Simulation summary

crystal; symmetry; system; theory; computed energy gap [eV]; measured
KRh2P2; I4/mmm; -; HSE; 0.00; -
trigonal MoSn2S2Se4; P-3m1; -; rVV10; 0.00; -
trigonal SnLiP; P3m1; -; r²SCAN; 0.54; -
orthorhombic AgK3Cl4; Cmmm; -; GW (G0W0 from HSE06); 6.05; -
trigonal MgPb2S3; P-3m1; in the Pb2CdS3 lattice; DFT-LDA; 0.41; -
B2 AlFe; -; -; rSCAN; 0.00; band gap 0 eV (metallic, no gap)
orthorhombic ZnSiN2; -; -; vdW-DF2; 2.95; -
chalcopyrite ZnSiSb2; -; +1% biaxial strain in (100), no Poisson relaxation; HSE; 1.14; -
Ti2WAu; Ama2; -; HSE; 0.00; -
orthorhombic BaHN; Pnma; -; revM06; 3.91; -
rhombohedral ScCsSTe; R3m; -; WC; 0.51; -
LaY3O6; Cm; -; HSE; 5.53; -
BaSnSeO6; P312; -; r²SCAN; 3.04; -
rhombohedral Zn3CaSeTe3; R3m; -1.6% (0001) biaxial strain; HSEsol; 2.11; -
orthorhombic SnCs2BrI3; Immm; -; DD-r²SCANH+SOC; 1.52; -
triclinic ordered Ca3Al0.5Ga1.5As4; P1; -; GW (G0W0 from r²SCAN); 1.62; -
monoclinic Sb2SSe2; C2/m; -; SCAN0; 0.82; Sb2SSe2 (alloy, Pnma): band gap 1.25 eV (nanostructure, optical absorption)
tetragonal Fe2Sr2OSe2F2; I4/mmm; under 4 GPa pressure; PBEsol+DMFT; 2.38; -
Ti2Si; P4/nmm; -; vdW-DF-cx; 0.00; -
tetragonal ZrKCs2OH5; I4mm; -; HSE; 3.07; -
orthorhombic GaAlNi; Amm2; in the NiZnGa lattice; HSE12s; 0.00; -
tetragonal SrSeO4; I41/a; -2.25% biaxial strain in (001), no Poisson relaxation; DFT-LDA; 3.81; -
Cd2SnGeBr8; P-1; -; GW (G0W0 from HSE06); 3.77; -
monoclinic Sr4GeSeI2; P2/m; -; HSE; 0.68; -